## CdTe (cadmium telluride), +2.4% (001) biaxial strain, out-of-plane dimension fixed
DFT-PBEsol results
avg. NN distance rNN: 2.856 Å
minimum first-shell coordination distance d_min of Te: 2.856 Å
longest Te–neighbour distance in the first coordination sphere: 2.856 Å

## NaCl-type scandium phosphide
DFT-PBEsol results
electron-phonon resistivity at 300 K: 12.1 uOhm cm

## monoclinic ordered Al0.5In0.5N in No. 8
DFT-PBEsol results
bulk modulus K: 165 GPa

## TiTaCN in P4/mmm
MACE-MPA-0 (machine-learned potential) results
remark: without LO-TO splitting
top zone-centre optical mode: 475 cm^-1

## B1 scandium nitride, pressurized to 6 GPa
DFT-r2SCAN results
calculated band gap: 0.30 eV
expt.: ScN (Fm-3m) at ambient pressure: band gap 0.9 eV

## Li2RhAl in F-43m
rSCAN results
average DOS within approximately ±0.2 eV of the Fermi level: 0.316 states/eV per atom
mean Fermi velocity ⟨vF⟩: 8.156 10⁵ m/s

## hcp magnesium, pressurized to 0.5 GPa
DFT-PBEsol results
relative volume change: -1.278 %

## Ga2AlP2As in Cm
rSCAN results
remark: doubtful
CBM effective mass: 0.36 mₑ

## Hf2VB6 in R-3m
PET-OMAD-S (machine-learned potential) results
ΔHf: -0.91 eV/atom

## rhombohedral HgBa in No. 166
DFT-PBEsol results
V/N: 34.2 A^3/atom

## 2H-silicon carbide in No. 186, pressurized to 3 GPa
DFT-PBE results
remark: without LO-TO splitting
top zone-centre optical mode: 829 cm^-1
expt.: SiC (3-layer polytype, F-43m) at ambient pressure: highest zone-centre phonon 795 cm⁻¹ (Raman)

## rock-salt HfN in Fm-3m
DFT-r2SCAN results
electron-phonon resistivity at 300 K: 15.9 uOhm cm
expt.: resistivity 33 μΩ cm (295 K, handbook value)